With GGA-PBEsol, we obtain for GeSiO4 in Cmmm (-1.2% uniaxial strain along [001]) (remark: without LO-TO splitting) a top zone-centre optical mode of 875 cm-1.

With PET-MAD-S 1.6+D3(BJ) (machine-learned potential), we obtain for FeSi-type RuSi (remark: without LO-TO splitting) a top zone-centre optical mode of 412 cm-1.

Calculations on an atomically thin sheet of TaInPCl (strained +1.5% along both in-plane axes) with MACE-MPA-0 (machine-learned potential) (remark: without LO-TO splitting) yield a top zone-centre optical mode of 294 cm-1.

With GGA-PBE, we obtain for tetragonal Cr2Tl in I4/mmm, tetragonal (uniaxial [001] strain of +1.5%) (remark: without LO-TO splitting) a top zone-centre optical mode of 329 cm-1.

Calculations on MgGeN2 in P3m1 (at 8 GPa) with PET-OMat-S (machine-learned potential) (remark: without LO-TO splitting) yield a top zone-centre optical mode of 823 cm-1.

Calculations on NaMgAlSe3 in C2/c with GGA-PBEsol (remark: without LO-TO splitting) yield a top zone-centre optical mode of 438 cm-1.

Calculations on cubic LiCl in Fm-3m, cubic (fixed LiBr cell) with PBE+D3(BJ) (remark: without LO-TO splitting) yield a top zone-centre optical mode of 45 cm-1. As measured, LiCl (Fm-3m) has a highest zone-centre phonon of 201 cm⁻¹ (film, far-infrared transmission).

With PET-OMat-S+D3(BJ) (machine-learned potential), we obtain for B1 YN (remark: without LO-TO splitting) a top zone-centre optical mode of 189 cm-1.

Calculations on rhombohedral Mg2CdCo3O6 in R3, rhombohedral with MACE-MPA-0 (machine-learned potential) (remark: not the ground state; without LO-TO splitting) yield a top zone-centre optical mode of 531 cm-1.

With GGA-PBE, we obtain for hexagonal InBC in P-6m2, hexagonal (remark: without LO-TO splitting) a top zone-centre optical mode of 712 cm-1.

Calculations on orthorhombic Zr2Sn3O10 in Cmmm, orthorhombic with GGA-PBE (remark: without LO-TO splitting) yield a top zone-centre optical mode of 722 cm-1.

Calculations on orthorhombic WMo2 in Fmmm, orthorhombic (biaxial ε_∥ = +1.5%, (001) plane) with r²SCAN (remark: without LO-TO splitting) yield a top zone-centre optical mode of 240 cm-1.

Calculations on tetragonal K2CdSiSe4 in I-4, tetragonal (uniaxial [110] strain of +0.5%) with PET-OMAD-S (machine-learned potential) (remark: without LO-TO splitting) yield a top zone-centre optical mode of 407 cm-1.

With r²SCAN, we obtain for monoclinic ThCN in C2/m, monoclinic (biaxial ε_∥ = -2%, (100) plane) (remark: without LO-TO splitting) a top zone-centre optical mode of 1900 cm-1.

With GGA-PBEsol, we obtain for an atomically thin sheet of PbSe (strained +2% along both in-plane axes) (remark: without LO-TO splitting) a top zone-centre optical mode of 179 cm-1.

With GGA-PBE, we obtain for rhombohedral GaAlP2 in R3m, rhombohedral (biaxial ε_∥ = -3%, (0001) plane) (remark: without LO-TO splitting) a top zone-centre optical mode of 461 cm-1.

With r²SCAN, we obtain for tetragonal K2PtBr4 in P4/mmm, tetragonal (biaxial ε_∥ = +2.4%, (001) plane) (remark: without LO-TO splitting) a top zone-centre optical mode of 223 cm-1. Measurements on unstrained K2PtBr4 (P4/mmm) find a highest zone-centre phonon of 232 cm⁻¹ (powder, far-infrared transmission).

Calculations on CdZnSSe in P3m1 with Stillinger-Weber (force field) (remark: without LO-TO splitting) yield a top zone-centre optical mode of 425 cm-1.

With GGA-PBE, we obtain for rhombohedral LiAlSe2 in R3m, rhombohedral (remark: without LO-TO splitting) a top zone-centre optical mode of 454 cm-1.

Calculations on hexagonal HgZnS2 in P63mc, hexagonal (uniaxial [11-20] strain of +1.6%) with Stillinger-Weber (force field) (remark: without LO-TO splitting) yield a top zone-centre optical mode of 449 cm-1.

With LDA, we obtain for marcasite-type RuTe2 in Pnnm (remark: without LO-TO splitting) a top zone-centre optical mode of 251 cm-1. When RuTe2 (Pa-3) is measured, the highest zone-centre phonon is 247 cm⁻¹ (single crystal, 80 K, far-infrared reflectance peak).

With PET-OMat-S (machine-learned potential), we obtain for hexagonal Cr4GaTlC2 in P-6m2, hexagonal (remark: without LO-TO splitting) a top zone-centre optical mode of 641 cm-1.

With PET-OMat-S (machine-learned potential), we obtain for rhombohedral LaFeCrO4 in R3m, rhombohedral (remark: without LO-TO splitting) a top zone-centre optical mode of 612 cm-1.

With LDA, we obtain for orthorhombic TaNb2C3 in Immm, orthorhombic (remark: without LO-TO splitting) a top zone-centre optical mode of 652 cm-1.

With MACE-MPA-0 (machine-learned potential), we obtain for monoclinic Na4RuIrO6 in C2, monoclinic (remark: without LO-TO splitting) a top zone-centre optical mode of 474 cm-1.

Calculations on W4Mo in R-3m with EAM (force field) (remark: without LO-TO splitting) yield a top zone-centre optical mode of 248 cm-1.

Calculations on tetragonal PbAl2SnO6 in P4/mmm, tetragonal with PET-OMat-S (machine-learned potential) (remark: without LO-TO splitting) yield a top zone-centre optical mode of 809 cm-1.

Calculations on hexagonal LaCu2 in P6/mmm, hexagonal with GGA-PBEsol (remark: without LO-TO splitting) yield a top zone-centre optical mode of 212 cm-1.

With PET-OMAD-S (machine-learned potential), we obtain for ZrWGeSi3 in Amm2 (remark: without LO-TO splitting) a top zone-centre optical mode of 342 cm-1.

Calculations on tetragonal Sr2TiN2Br2 in I4/mmm, tetragonal with SevenNet-0 (machine-learned potential) (remark: doubtful: it relaxed to a cell whose proportions differ from the given one's by over 8%; without LO-TO splitting) yield a top zone-centre optical mode of 420 cm-1.

Calculations on zinc-blende GaN with LAK (remark: without LO-TO splitting) yield a top zone-centre optical mode of 493 cm-1. When it is measured, the highest zone-centre phonon is 552 cm⁻¹.

With vdW-DF-C09, we obtain for CuAu-I ordered InGaAs2 in P-4m2, tetragonal (biaxial ε_∥ = -1.5%, (001) plane) (remark: without LO-TO splitting) a top zone-centre optical mode of 247 cm-1.